Computed values

| compound | space group | system | method | remark | result | experimental value |
|---|---|---|---|---|---|---|
| ordered Ga₀.₇₅Al₀.₂₅As | Cm | neutral Ga antisite on the Al site, 32 atoms per supercell | PBE0@PBE | - | calculated widest gap in the density of states around EF 1.690 eV; calculated HOMO-LUMO energy gap ΔEHL 1.690 eV | Ga0.75Al0.25As (alloy, F-43m): band gap = 1.81 eV (film, 300 K, direct, reflectivity) |
| GeBi₂Te₄ | R3̄m | 2D sheet, 1-layer slab | DFT-LDA | - | EA 4.3 eV | - |
| Mn3O4 | I41/amd | - | r2SCAN meta-GGA | not the ground state | unit-cell edge length a 5.799 Å; unit cell dimension c 9.420 Å | a = 5.769, c = 9.46 Å (295 K, diffraction) |
| tantalum niobium carbide TaNb₂C₃ | I4/mmm | (0 0 1) facet, d_slab = 20.0 Å | DFT (PBEsol) | - | mean density of states in a window of roughly ±0.2 eV centred on EF 0.316 states/eV per atom | - |
| FeCo₈Se₃S₅ | I4mm | - | DFT (PBEsol) | - | volume 14 Å³ per atom | - |
| calcium magnesium hafnium phosphide CaMgHf₂P₄ | P4/mmm | neutral Ca interstitial, 32 atoms per supercell | DFT (PBE) | - | maximum atomic displacement in the host lattice 2.184 Å | - |
| PbB₂GeO₆ | R3̄ | In at the Pb position, substitution level 1/4 | MACE-MPA-0 (machine-learned potential) | - | ΔE_sub 0.8 eV | - |
| ordered PtGe₀.₅Si₀.₅ | Pmn2₁ | (1 0 0) facet, d_slab = 5.4 Å | DFT (PBE) | - | electron work function 4.7 eV | - |
| Ga2O3 | P-1 | neutral O vacancy (site 2 of 3), 30-atom cell, Ga-rich | DFT (PBE) | - | formation energy 1.4 eV | - |
| HfTiGe₂O₈ | I4̄m2 | - | DFT (PBE) | - | average ε∞ 5.289; mean long-wavelength refractive index 2.300; double refraction (ne − no) 0.114 | - |
| aluminum gallium nitride Al₅GaN₆ | P31m | (101̄0) facet, d_slab = 14.1 Å | r2SCAN+D4 | doubtful: it includes the strain energy of another functional's geometry | γ_surf 2.7 J/m^2 | - |
| 2H β-gallium(II) selenide | - | 2D sheet, number of layers: 3 | PBE+D4 | - | calculated E_gap 1.2 eV | GaSe (P63/mmc): band gap = 3.5 eV (film, doped, 1 layer, 77 K, scanning tunnelling spectroscopy) |
| MgSiO3 | C2/m | - | rigid-ion Morse (force field) | - | volume 9 Å³ per atom | MgSiO3 (Pbca): volume = 10.39 Å³/atom (diffraction) |
| GeSn2SiO8 | P2/m | - | DFT (PBEsol) | - | directionally averaged hole effective mass (harmonic mean) 1.371 mₑ; Hill-averaged shear modulus GH 115.3 GPa; VRH-averaged elastic modulus E 295.4 GPa; highest Gamma-point phonon wavenumber of the calculated cell 835.2 1/cm; ΔE_mix vs. P2/m GeSi₃O₈ and P2/m GeSn₃O₈ 65.59 meV/atom | - |
| ordered NiGe₀.₅Si₀.₅ | Pmn2₁ | (1 0 0) facet, d_slab = 10.1 Å | MACE-MPA-0 (machine-learned potential) | - | γ_surf 1.6 J/m^2 | - |
| ordered FeS₀.₅Te₀.₅ | P2₁/m | 2D sheet, 1-layer slab | DFT-LDA | - | total magnetic moment per atom 0.3 μB/atom | - |
| hafnium tantalum carbide Hf₄TaC₅ | I4/m | - | r2SCAN meta-GGA | - | formation energy per atom -1.1 eV/atom | - |
| cadmium copper germanide CdCuGe | Ima2 | (0 1 0) facet, d_slab = 9.5 Å | DFT (PBEsol) | - | mean density of states in a window of roughly ±0.2 eV centred on EF 0.395 states/eV per atom | - |
| zinc-blende silicon carbide | - | (1 1 0) facet, slab thickness 9.2 Å, H-passivated | HSE06@PBE | - | calculated smallest valence-to-conduction band gap at the same k-point 2.991 eV | bulk SiC (3C, F-43m): smallest direct gap = 6.0 eV (298 K) |
| ordered WSe₀.₅Te₁.₅ | C2/m | - | DFT (PBEsol) | - | calculated smallest valence-to-conduction band gap at the same k-point 0.943 eV | - |
| CuAl2-type Ta₂Ni | - | (1 0 1) facet, d_slab = 3.8 Å | DFT (PBE) | - | mean density of states in a window of roughly ±0.2 eV centred on EF 1.095 states/eV per atom | - |
| intermetallic PtAu | P6̄m2 | - | MACE-MPA-0 (machine-learned potential) | - | formation energy per atom 0.1 eV/atom | - |
| magnesium zinc oxide MgZn₂O₃ | Cm | - | SevenNet-l3i5 (machine-learned potential) | - | formation energy per atom -1.8 eV/atom | - |
| wurtzite magnesia | - | neutral H interstitial, 48 atoms per supercell | mBJ | - | calculated widest gap in the density of states around EF 5.365 eV; calculated HOMO-LUMO energy gap ΔEHL 0.000 eV | undoped MgO (Fm-3m): band gap = 7.8 eV |
| Co2SbAsS2 | P21 | (001) surface, 11.5 Å film | PW91 | doubtful: it includes the strain energy of another functional's geometry | γ_surf 0.9 J/m^2 | - |
| ZrCoH₃ (zirconium cobalt hydride) | Cmcm | (1 0 0) facet, d_slab = 7.1 Å | DFT (PBE) | - | total magnetic moment per atom 0.2 μB/atom | - |
| ZrGa2 | Cmmm | - | DFT (PBE) | - | mean density of states in a window of roughly ±0.4 eV centred on EF 0.355 states/eV per atom | - |
| Ag2O3 | Fdd2 | - | SevenNet-l3i5 (machine-learned potential) | - | formation energy per atom 0.1 eV/atom | formation enthalpy = 33.9 kJ/mol (298 K) |
| ordered Rb₀.₅K₀.₅Cl | P4/mmm | - | DFT-LDA | - | unit-cell edge length a 4.420 Å; unit cell dimension c 6.250 Å | - |
| magnesium platinum silicide Mg₂PtSi | P6₃/mmc | Cu at the Pt position, substitution level 1/8 | MACE-MPA-0 (machine-learned potential) | - | ΔE_sub 2.3 eV | - |
| yttrium bismuth antimonide Y₄Bi₃Sb | Pm3̄m | neutral missing Sb atom, 32 atoms per supercell | DFT (PBE) | - | calculated HOMO-LUMO energy gap ΔEHL 0.000 eV | - |
| intermetallic FeRu₃ | P6₃/mmc | (0001) facet, d_slab = 4.2 Å | DFT (PBEsol) | doubtful | calculated E_gap 0.0 eV | - |